Calculated properties

As measured, O6Sb2W (P-1) has a band gap of 2.38 eV (nanostructure, UV-vis absorption edge of a suspension). HSE06 gives O6Sb2W (Pc) a calculated band gap of 2.72 eV.
r²SCAN+rVV10 gives SrAs3 (C2/m) a calculated band gap of 0.00 eV.